Computed values

Ba3SrZr2Nb2O12 in I4mm, uniaxially strained by +0.5% along [001] / GGA-PBEsol / volume 14 A^3/atom
lutetium orthoniobate in P2/c, under biaxial strain of -0.75% in the (001) plane / GGA-PBEsol / volume 12 A^3/atom
LiIn in P4/mmm / PBE+D3(BJ) / volume 18 A^3/atom [experiment: LiIn (Fd-3m): volume 19.53 Å³/atom (diffraction)]
Cu2GaBTe4 in I-4 / PET-OMAD-S (machine-learned potential) / volume 24 A^3/atom
La-123 (LaBCO), at 7.5 GPa / r²SCAN / volume 13 A^3/atom
Y3AlO6 in R3, under biaxial strain of -0.8% in the (0001) plane / GGA-PBEsol / volume 12 A^3/atom
InAlO3 in Cm, under biaxial strain of -3% in the (001) plane / revPBE+D3 / volume 11 A^3/atom
YIr5 in P6/mmm / GGA-PBEsol / volume 17 A^3/atom
Sc3InN4 in C2/m, ordering with C2/m symmetry, 42% of pairs unlike / SevenNet-0 (machine-learned potential) / volume 12 A^3/atom
LaYTe6 in Amm2, under biaxial strain of +2.4% in the (001) plane / PBE+D3(BJ) / volume 31 A^3/atom
ZrSiS in P4/nmm, -0.8% uniaxial strain along [100] / GGA-PBE / volume 17 A^3/atom [experiment: unstrained ZrSiS (P4/nmm): volume 16.95 Å³/atom (diffraction)]
Li8HfO6 in R-3 / GGA-PBEsol / volume 9 A^3/atom
copper antimony ditelluride in R-3m / r2SCAN+SOC / volume 26 A^3/atom
Zr5Nb2N7 in C2/m / r²SCAN / volume 12 A^3/atom
Sr2TiSnO6 in P4/mmm, ordering with P4/mmm symmetry, 33% of pairs unlike / PET-MAD-S 1.6 (machine-learned potential) / volume 13 A^3/atom
t-elemental selenium / PET-OMat-S (machine-learned potential) / volume 30 A^3/atom [experiment: volume 26.10 Å³/atom (diffraction)]